| Formula | Space group | System | Functional | Remark | Calculated bandgap [eV] | expt. |
|---|---|---|---|---|---|---|
| tetragonal strontium molybdate | - | on the r2SCAN structure | HSE06 with spin-orbit coupling | - | 5.24 | - |
| RbPb2Cl5 | P2_1/c | on the r2SCAN+rVV10 structure | G₀W₀@r2SCAN | - | 5.63 | band gap 4.83 eV (monoclinic) |
| rocksalt ytterbium monoselenide | Fm-3m | on the r2SCAN+rVV10 structure | r2SCAN+U, with Yb²⁺ and U = 5 eV | - | 0.70 | optical gap 1.5 eV (optical absorption) |
| orpiment (arsenic trisulfide) | - | - | LAK | - | 2.61 | band gap 2.5 eV (monoclinic) |
| Ba3MgSb2O9 | P63/mmc | - | HSE06, corrected for spin-orbit coupling | - | 4.94 | - |
| HoN | Fm-3m | on the r2SCAN structure | r2SCAN0 | 4f levels left out | 1.81 | HoN (Fm-3m): smallest direct gap 1.48 eV (film, optical spectroscopy) |
| potassium fluoride | Fm-3m | - | RPBE | - | 5.84 | band gap 10.8 eV (rock salt, mostly low-temperature values) |
| cooperite (platinum(II) sulfide) | - | on the r2SCAN structure | HSE06 with spin-orbit coupling | - | 1.48 | band gap 0.64 eV (tetragonal, B17, polycrystal, thermal gap, p-type) |
| pyrite-type SiAs2 | Pa-3 | - | PBE0 | - | 0.00 | - |
| Ag2MoI4O14 | C2/c | on the r2SCAN structure | HISS | - | 3.76 | - |
| magnesiochromite (magnesium chromite) | - | - | HSEsol | - | 4.63 | MgCr2O4 (Fd-3m): band gap 3.47 eV (nanostructure, UV-vis absorbance) |
| Ag3CuS2 | I4_1/amd | - | PBEsol | - | 0.00 | optical gap 1.05 eV (at room temperature, by diffuse reflectance, on a powder) |
| K3CdB5O10 | P2_1/c | - | PBE0 | it relaxed far from the starting structure | 6.15 | - |
| CdSiO3 | P21/c | - | r2SCAN+D3 | - | 3.36 | band gap 5.1 eV (powder, 10 K, synchrotron UV-VUV luminescence excitation edge) |
| K2CuGa3Se6 | C2/c | on the r2SCAN+rVV10 structure | HSE06 | - | 2.38 | - |
| Bi12GeO20 | I23 | on the r2SCAN structure | LAK | - | 3.06 | optical gap 3.0 eV (absorption edge, approximate) |
| vacancy-ordered double perovskite cesium tellurium bromide | Fm-3m | on the r2SCAN+rVV10 structure | QSGW | - | 3.92 | optical gap 2.2 eV (optical) |
| PbCl2-type stannous chloride | - | on the r2SCAN+rVV10 structure | G₀W₀@r2SCAN, plus r2SCAN's shift by spin-orbit coupling | - | 4.74 | band gap 3.9 eV (300 K, diffuse reflectance) |
| alpha-FeP4 | P21/c | on the r2SCAN structure | evGW0 | - | 1.24 | band gap 0.32 eV (monoclinic, 300 K, thermal gap, twice the resistivity activation energy, resistivity vs temperature) |
| Na2IrO3 | C2/m | - | r2SCAN+D3 | - | 0.00 | band gap 0.34 eV (monoclinic layered honeycomb, single crystal, 130 K, angle-integrated photoemission with in-situ potassium deposition) |
| alpha-magnesium hydride | - | - | r2SCAN+rVV10 | - | 4.34 | - |
| iodine monochloride | P2_1/c | - | vdW-DF-cx | - | 1.62 | - |
| defect chalcopyrite cadmium indium telluride | I-4 | on the r2SCAN+rVV10 structure | HSE06 | - | 1.67 | band gap 1.15 eV (indirect) |
| Zn2PN3 | Cmc2_1 | on the r2SCAN structure | HISS | - | 5.08 | band gap 4.2 eV (powder, N K-edge X-ray emission and absorption spectroscopy) |
| Sr2(VO)3(SeO3)5 | Pnma | - | r2SCAN+D3 | - | 1.85 | - |
| uvarovite (Ca3Cr2Si3O12) | - | - | HSEsol | - | 5.33 | - |
| CASN | Cc | - | B3LYP | - | 5.14 | CaAlSiN3 (orthorhombic, Cmc21): band gap 4.91 eV |
| ThO2 | Fm-3m | on the r2SCAN structure | B3LYP | - | 6.49 | optical gap 6.0 eV (approximate value) |
| barium zinc tungstate | Fm-3m | on the r2SCAN structure | QSGW with the vertex | - | 5.46 | - |
| NaCl-type lithium iodide | - | - | HSE06+D3 | - | 5.31 | band gap 6.1 eV (NaCl structure) |
| KBOC | R3m | on the r2SCAN structure | HSE06 | - | 6.92 | - |
| pyrochlore Sn2Ta2O7 | - | on the r2SCAN structure | HSE06 with spin-orbit coupling | - | 2.26 | - |